Calculated properties

Q: What does DFT (PBEsol) give for wurtzite InP in P6<sub>3</sub>mc, #186?
A: The hole mass (harmonic mean over directions) is 0.149 m_e.
Experimentally, InP (P63mc) has a hole mass of 0.25 m_e (nanostructure, in the basal plane, magneto-photoluminescence up to 29 T).

Q: What does vdW-DF-cx give for CH<sub>4</sub>N<sub>2</sub>Se in P2<sub>1</sub>2<sub>1</sub>2, #18 (remark: doubtful)?
A: The hole mass (harmonic mean over directions) is 1.514 m_e.

Task: estimate the DFT (PBEsol) result for LaAgOSe in P4/nmm, #129.
Answer: hole mass (harmonic mean over directions) 0.430 m_e

Task: estimate the DFT (PBEsol) result for HfGeSi<sub>4</sub>N<sub>8</sub> in Pm, #6.
Answer: hole mass (harmonic mean over directions) 1.267 m_e

Q: What does r2SCAN+rVV10 give for In2Ga2SSe3 in Pm?
A: The hole mass (harmonic mean over directions) is 0.352 m_e.

Q: What does r2SCAN meta-GGA give for SrB2PbS6 in R-3 (remark: doubtful)?
A: The hole mass (harmonic mean over directions) is 0.860 m_e.

Q: What does optPBE-vdW give for C2As4O4Se3 in C2/c (remark: doubtful)?
A: The hole mass (harmonic mean over directions) is 1.106 m_e.

Task: estimate the rVV10 result for GeSnSSe in Pmm2 (remark: doubtful).
Answer: hole mass (harmonic mean over directions) 0.167 m_e

Task: estimate the optB88-vdW result for HgZnO2 in R-3m (remark: doubtful).
Answer: hole mass (harmonic mean over directions) 1.260 m_e

Task: estimate the r2SCAN meta-GGA result for Ag3NO3Se in R3c (+0.5% uniaxial strain along [1-100]) (remark: doubtful).
Answer: hole mass (harmonic mean over directions) 1.529 m_e

Task: estimate the DFT-LDA result for C6H5IN2 in P-1 (at 4 GPa) (remark: doubtful).
Answer: hole mass (harmonic mean over directions) 3.802 m_e

Task: estimate the r2SCAN meta-GGA result for Mg<sub>4</sub>SSe<sub>2</sub>Te in I-42m, #121.
Answer: hole mass (harmonic mean over directions) 0.772 m_e

Task: estimate the GLLB-SC result for alpha-quartz GeO<sub>2</sub> in P3<sub>1</sub>21, #152 (remark: doubtful).
Answer: hole mass (harmonic mean over directions) 5.586 m_e

Q: What does rVV10 give for C<sub>6</sub>H<sub>8</sub>N<sub>10</sub>O<sub>10</sub> in P-1, #2 (+1% biaxial strain in the (001) plane) (remark: doubtful)?
A: The hole mass (harmonic mean over directions) is 2.819 m_e.

Task: estimate the HSE06 hybrid DFT result for cubic KCdF<sub>3</sub> (remark: doubtful).
Answer: hole mass (harmonic mean over directions) 1.001 m_e

Q: What does GLLB-SC give for okayamalite (Ca<sub>2</sub>B<sub>2</sub>SiO<sub>7</sub>) (+2% uniaxial strain along [100], other dimensions held) (remark: doubtful)?
A: The hole mass (harmonic mean over directions) is 6.949 m_e.